First-principles data

Task: estimate the DFT-r2SCAN result for ZrTaGe2 (R-3m).
Answer: calculated electronic band gap 0.0 eV

Experimentally, unstrained RbLaS2 (R-3m) has a volume of 30.54 Å³/atom (293 K, diffraction).
Task: estimate the DFT-PBEsol result for rhombohedral RbLaS2 (R-3m, no. 166) (+1.6% uniaxial strain along [0001]).
Answer: volume per atom 30 A^3/atom